Computed values

1. (11-22) GeO$_{6}$SrTe surface [P312]: r2SCAN meta-GGA specific surface energy 1.0 J/m²
2. Y3AlO6 [Cmc21]: HSE06 hybrid DFT computed band-gap energy 6.1 eV
3. (10-12) AuScSi surface [P-6m2]: r2SCAN meta-GGA specific surface energy 1.4 J/m²
4. BaMgO$_{6}$SrTe [F-43m]: r2SCAN meta-GGA density 6.08 g/cm3, signed distance to the hull of all other phases (positive above) 10 meV atom⁻¹, E$_{coh}$ per atom 5.01 eV per atom
5. ScZr2N [Cmmm]: r2SCAN meta-GGA V/N 18 Å3/atom
6. BaMnS$_{4}$Sn [Fdd2]: r2SCAN+rVV10 V/N 27 Å3/atom [expt.: volume 26.95 Å³/atom (diffraction)]
7. (2 1 1) ordered W$_{0.75}$Mo$_{0.25}$ surface [Fm-3m]: r2SCAN meta-GGA workfunction 4.2 eV
8. Se$_{3}$Tl$_{2}$Zr [P2$_{1}$/m]: G₀W₀@HSE06 minimum direct G0W0 band gap (HSE06 starting point) 1.42 eV, G0W0 offset of the lowest direct gap above the band gap (HSE06 starting point) 0.03 eV
9. Al$_{6}$Na$_{8}$O$_{25}$Si$_{6}$ [P23]: G₀W₀@r2SCAN, before the exciton computed fundamental gap from G0W0 without electron–hole interaction 3.92 eV
10. (1 1 1) fluorite O$_{2}$Pa surface: r2SCAN meta-GGA workfunction 2.5 eV
11. ThSn [Fm-3m]: r2SCAN meta-GGA density 8.79 g/cm3, E$_{coh}$ per atom 5.23 eV per atom, density of states at the Fermi level 0.27 per eV per atom
12. H$_{5}$Li$_{2}$Pt$_{2}$ [Imma]: r2SCANh V/N 9 Å3/atom
13. cubic Rb₂LiSbCl₆(111) surface [Fm3̄m]: r2SCAN meta-GGA specific surface energy 0.1 J/m²
14. (1 1 0) Bi$_{12}$O$_{20}$Zr sillenite surface: r2SCAN meta-GGA specific surface energy 0.6 J/m²
15. O$_{24}$Ti$_{15}$V [P1]: r2SCANh computed band-gap energy 1.0 eV
16. (0001) BrSb$_{2}$Te surface [R-3m]: r2SCAN+rVV10 ionization potential (IP) 4.2 eV